DFT results

RaCa3Ti4O12 (I4mm) by hybrid DFT (HSE06) → calculated band gap 3.75 eV
Zr3S4 (Cmmm) by DFT (r2SCAN) → formation energy -1.81 eV per atom
Hf2Be17 (R-3m) by DFT (r2SCAN) → mean atomic volume 9.2 Å³/atom
Ba3OsN3 (P6_3/m) by r2SCAN+rVV10 → magnetic moment per atom 0.00 μB/atom
Ca6PbO8 (Fm-3m), (311) surface by DFT (r2SCAN) → surface energy 1.33 J/m2
Hf4BeN2 (Cmcm), (023) facet by DFT (r2SCAN) → surface energy 2.29 J/m2
NbN (Fm-3m), (311) surface by DFT (r2SCAN) (remark: perhaps lowered by a distortion) → surface energy 1.77 J/m2
Ag8CoSn3Te4S8 (Fmm2), (011) facet by r2SCAN+rVV10 → surface energy 0.43 J/m2
Ba6AgO2 (C2/c) by hybrid DFT (HSE06) → calculated band gap 0.00 eV
Ca2PbO4 (Pbam) by an optimally tuned hybrid with spin-orbit coupling → calculated band gap 3.23 eV [lab value: band gap 2.94 eV (orthorhombic, powder)]
TaO2 (I4_1/a) by DFT (r2SCAN) → formation energy -2.85 eV per atom
Li2Mg3Si2 (R3m) by DFT (r2SCAN) → G-modulus 44 GPa, Young's modulus 103 GPa